Simulation summary

## rhombohedral Sr$_2$PBr (R-3m)
r²SCAN+rVV10 results
volume: 31.3 Å^3/atom

## trigonal BiMn$_2$O$_6$ (P-31m)
r²SCAN+U results
volume: 11.1 Å^3/atom

## tetragonal Li$_2$BaO$_2$ (I4/mcm)
r2SCAN results
volume: 13.9 Å^3/atom

## D024 ZrPd$_3$ (P6$_3$/mmc)
r2SCAN results
volume: 16.0 Å^3/atom
observed: volume = 15.74 Å³/atom (diffraction)

## HfCu4In (P-6m2)
r2SCAN results
volume: 14.5 Å^3/atom

## Ca2YNi2 (R-3)
r2SCAN results
volume: 24.2 Å^3/atom

## LaPt2B2C (I4/mmm)
r2SCAN results
volume: 13.5 Å^3/atom

## SrHfO3 (Pnma)
r²SCAN+rVV10 results
volume: 13.5 Å^3/atom